- triclinic C<sub>16</sub>H<sub>15</sub>N<sub>3</sub>O<sub>2</sub>S (space group No. 2): r2SCAN+rVV10 effective mass of holes in a direction inclined at 2° to [1−11] 0.76 m0, effective mass of holes in a direction inclined at 14° to [110] 6.0 m0, effective mass of holes in a direction inclined at 14° to [1−1−1] 17 m0
- fcc silver: DFT-r2SCAN (remark: metallic, and in good metals electrons carry most of the heat) carrier thermal conductivity at 300 K according to the Wiedemann–Franz law 410 W m⁻¹ K⁻¹, B/G ratio 3.52, longitudinal sound velocity 3.71 km/s, transverse sound velocity 1.68 km/s, mean sound velocity v<sub>m</sub> 1.90 km/s, θ<sub>Debye</sub> 218 K, minimum lattice thermal conductivity 0.59 W m⁻¹ K⁻¹; vs experiment: longitudinal speed of sound 3.7 km/s, transverse speed of sound 1.59 km/s (293 K, isotropic solid), mean speed of sound 1.817 km/s (Debye average of CRC Handbook measured speeds), Debye temperature 225 K (fcc, bulk value)